DFT results

Task: estimate the PBE+D3(BJ) result for orthorhombic ordered W$_{0.25}$Mo$_{0.75}$S$_2$ (Imm2) (biaxial ε$_∥$ = +2.4%, (010) plane).
Answer: harmonic mean of the directional hole effective masses 0.611 m_e, total energy per atom referenced to zero strain 16.91 meV atom⁻¹ and half-trace of the in-plane stress tensor (compression negative) 6.404 GPa

Q: What does LAK give for orthorhombic CuLi$_3$F$_6$ (Pna2$_1$)?
A: The largest local magnetic moment (spin contribution) is 1.183 μB.

Q: What does r2SCAN meta-GGA give for tetragonal Hf$_2$LaNaO$_6$ (P4/mmm)?
A: The V/N is 13.5 Å3/atom.

Task: estimate the GGA-PBE result for Ge5Si (P3m1).
Answer: lowest ω$_{opt}$(Γ) (< 0 if imaginary) 56.72 cm^-1

Q: What does PET-MAD-S 1.6+D3(BJ) (machine-learned potential) give for 33R-SiC (R3m) (+1% uniaxial strain along [1-100])?
A: The V/N is 10.3 Å3/atom.
When unstrained SiC (P3m1) is measured, the volume is 10.33 Å³/atom (diffraction).

Q: What does PET-MAD-S 1.6+D3(BJ) (machine-learned potential) give for tetragonal ordered Zr$_{0.25}$Ti$_{0.75}$O$_2$ (P-4m2) (biaxial ε$_∥$ = +2.4%, (001) plane)?
A: The total energy per atom referenced to zero strain is 11.95 meV atom⁻¹ and the half-trace of the in-plane stress tensor (compression negative) is 6.679 GPa.

Task: estimate the GGA-PBEsol result for Al4AsSb3 (R3m) (+3% biaxial strain in the (0001) plane, other dimensions held).
Answer: total energy per atom referenced to zero strain 19.93 meV atom⁻¹ and half-trace of the in-plane stress tensor (compression negative) 3.616 GPa

Q: What does GGA-PBEsol give for tetragonal Cd$_2$Zr (I4/mmm) (biaxial ε$_∥$ = -3%, (001) plane)?
A: The ε$_{zz}$ (z normal to the (001) plane) is 4.229 %.

Task: estimate the PET-OMat-S (machine-learned potential) result for monoclinic InSc$_3$Y$_2$Sb$_6$ (Cm) (remark: without LO-TO splitting).
Answer: highest Γ-point phonon frequency 209 cm^-1

Q: What does DFT-LDA give for tetragonal CdSnO$_2$ (P4/nmm)?
A: The V/N is 19.0 Å3/atom.

Q: What does revPBE+D3(BJ) give for a sheet of Sb2Te3 (remark: without LO-TO splitting)?
A: The highest Γ-point phonon frequency is 187 cm^-1.

Task: estimate the GGA-PBEsol result for cubic GaScLa$_2$O$_6$ (Fm-3m).
Answer: m$_e$* 0.60 m_e